We ran DFT (PBEsol) on orthorhombic ZnSiN2 and found that its lattice parameter along the a axis is 5.240 Å, its lattice parameter b is 6.241 Å, its c is 5.029 Å, its density ρ is 4.906 g/cc, its average nearest-neighbor distance ⟨d_NN⟩ is 1.815 Å and its shortest Zn–X distance (X in the first shell) is 2.022 Å. In the lab, it shows a = 5.246, b = 6.28, c = 5.022 Å (powder XRD, on the paper's own axes).

We ran r2SCAN meta-GGA on La3AgSiS7 in P63 (uniaxially strained by -2.25% along [0001]) and found that its lattice parameter along the a axis is 10.56 Å, its c is 5.689 Å, its density ρ is 4.697 g/cc, its average nearest-neighbor distance ⟨d_NN⟩ is 2.428 Å, its shortest S–X distance (X in the first shell) is 2.089 Å and its maximum distance from S to its first-shell neighbors is 2.449 Å. As measured, unstrained La3AgSiS7 (P63) has a = 10.421, c = 5.785 Å (293 K, diffraction).

We ran PBE+D3(BJ) on VReS3Te in P3m1 and found that its lattice parameter along the a axis is 3.290 Å, its c is 12.02 Å, its density ρ is 6.796 g/cc and its average nearest-neighbor distance ⟨d_NN⟩ is 2.419 Å.

When NiAuAgPb in R-3m (under an applied pressure of 5 GPa) is calculated with DFT (PBE), the lattice parameter along the a axis is 4.634 Å, the c is 22.59 Å, the density ρ is 13.53 g/cc, the average nearest-neighbor distance ⟨d_NN⟩ is 2.749 Å and the average of the 8 shortest interatomic distances from the Ni site is 2.785 Å.

We ran DFT (PBE) on KRbCd2O3 in R-3m (under an applied pressure of 3 GPa) and found that its lattice parameter along the a axis is 6.573 Å, its c is 13.47 Å, its density ρ is 3.929 g/cc, its average nearest-neighbor distance ⟨d_NN⟩ is 2.375 Å, its shortest K–X distance (X in the first shell) is 3.287 Å and its maximum distance from K to its first-shell neighbors is 3.287 Å.

When ScInO3 in R3c is calculated with DFT (PBEsol), the lattice parameter along the a axis is 5.402 Å, the c is 14.42 Å, the density ρ is 5.682 g/cc, the average nearest-neighbor distance ⟨d_NN⟩ is 2.071 Å, the shortest In–X distance (X in the first shell) is 2.126 Å and the maximum distance from In to its first-shell neighbors is 2.269 Å.

When argutite (GeO2) is calculated with DFT (PBE), the lattice parameter along the a axis is 4.480 Å, the c is 2.905 Å, the density ρ is 5.959 g/cc and the average nearest-neighbor distance ⟨d_NN⟩ is 1.898 Å. In the lab, it shows a = 4.395, c = 2.852 Å (argutite (tetragonal)) and a density of 6.279 g/cm³ (rutile structure, 298 K).

When MnHfO2Br2 in Pmm2 (uniaxially strained by +1.2% along [010]) is calculated with rev-vdW-DF2, the lattice parameter along the a axis is 3.563 Å, the lattice parameter b is 4.014 Å, the c is 8.555 Å, the density ρ is 5.772 g/cc, the average nearest-neighbor distance ⟨d_NN⟩ is 2.262 Å and the shortest Mn–X distance (X in the first shell) is 2.191 Å.

We ran DFT (PBEsol) on Sn3Ge3N8 in Pm (+2% biaxial strain in the (001) plane) and found that its lattice parameter along the a axis is 8.434 Å, its lattice parameter b is 3.306 Å, its c is 8.392 Å, its density ρ is 5.595 g/cc, its average nearest-neighbor distance ⟨d_NN⟩ is 1.900 Å and its shortest Sn–X distance (X in the first shell) is 1.997 Å.

We ran DFT (PBE) on orthorhombic MgSiN2 in Pna21 (uniaxially strained by -2% along [100]) and found that its lattice parameter along the a axis is 5.203 Å, its lattice parameter b is 6.555 Å, its c is 5.032 Å, its density ρ is 3.112 g/cc, its average nearest-neighbor distance ⟨d_NN⟩ is 1.832 Å and its shortest N–X distance (X in the first shell) is 1.745 Å. As measured, MgSiN2 (Pna21) has a = 5.282, b = 6.459, c = 4.986 Å (293 K, powder XRD, on the paper's own axes). As measured, unstrained MgSiN2 (Pna21) has a density of 3.12 g/cm³ (X-ray density, X-ray powder diffraction).

When ordered Sc0.25Al0.75N in P3m1 (under an applied pressure of 4 GPa) is calculated with DFT (PBEsol), the lattice parameter along the a axis is 3.178 Å, the c is 10.17 Å, the density ρ is 3.396 g/cc, the average nearest-neighbor distance ⟨d_NN⟩ is 1.903 Å, the shortest Al–X distance (X in the first shell) is 1.876 Å and the maximum distance from Al to its first-shell neighbors is 1.916 Å.

When Ge2SiN4 in Cc ((001) biaxial strain, ε = -0.75%) is calculated with DFT (PBEsol), the lattice parameter along the a axis is 6.678 Å, the lattice parameter b is 9.378 Å, the c is 5.791 Å, the density ρ is 5.136 g/cc, the average nearest-neighbor distance ⟨d_NN⟩ is 1.777 Å and the shortest N–X distance (X in the first shell) is 1.738 Å.